DFT results

Cd4SeS3 (Pmn2_1, no. 31) was studied in r²SCAN+rVV10, where its compression modulus equals 61 GPa.
V2Cu (P2_1/m, no. 11) was studied in DFT (r2SCAN), where its compression modulus equals 161 GPa.
Within DFT (r2SCAN), YbBr2 (Fm-3m, no. 225) is found to have a compression modulus of 37 GPa.
Within r²SCAN+U, epsilon-FeO(OH) is found to have a compression modulus of 145 GPa. Experiment gives it a bulk modulus of 135 GPa (synchrotron X-ray diffraction).